Calculated properties

According to MACE-MPA-0 (machine-learned potential), Sn3Ge12C (P3m1) has a minimum optical phonon frequency ω_min at the Γ point (imaginary modes negative) of 25.02 cm^-1.
According to hybrid DFT (HSE06), Rb₂K₂AgAuP₂ (Pm, #6) (-0.75% biaxial strain in the (010) plane) has a unit-cell parameter a of 6.309 Å, a unit cell dimension b of 12.48 Å, a lattice parameter c of 6.312 Å, a ρ of 4.269 g/cc, an average distance from each atom to its closest neighbor of 2.903 Å and a minimum first-shell distance around Ag of 2.441 Å.
According to DFT (PBEsol), Mg₃WO₆ (R3, #146) has a formation enthalpy of -2.62 eV per atom.
At the hybrid DFT (HSE06) level, GaAlO₃ (R3m, #160) shows a calculated direct gap E_g,dir of 4.795 eV. When GaAlO3 (alloy, R-3c) is measured, the band gap is 6.45 eV (film, XPS energy-loss onset).